Simulation summary

| compound | symmetry | case | functional | remark | highest Γ-point phonon frequency [cm-1] | lab value |
|---|---|---|---|---|---|---|
| HfNbC | Pmn21 | - | DFT (PBEsol) | without LO-TO splitting | 677 | - |
| Nb2Fe3Co | R-3m | - | MACE-MPA-0 (machine-learned potential) | without LO-TO splitting | 303 | - |
| Rb2MgGeTe4 | I-42m | (100) biaxial strain, ε = -0.8% | DFT (PBEsol) | without LO-TO splitting | 264 | - |
| NbNi2 | Fd-3m | - | HSE12 | without LO-TO splitting | 393 | - |
| WC-type molybdenum phosphide | - | (11-20) biaxial strain, ε = -2% | HISS | without LO-TO splitting | 458 | unstrained MoP (P-6m2): highest zone-centre phonon 409 cm⁻¹ (single crystal, Raman at room temperature) |
| AsSO3F | P21/m | - | r2SCAN meta-GGA | without LO-TO splitting | 1009 | - |
| Ga3AlAs4 | Cm | fixed Ga3AlP4 cell | MACE-MPA-0 (machine-learned potential) | without LO-TO splitting | 386 | - |
| PtSnTe3S | P3m1 | -0.5% uniaxial strain along [11-20] | rVV10 | without LO-TO splitting | 209 | - |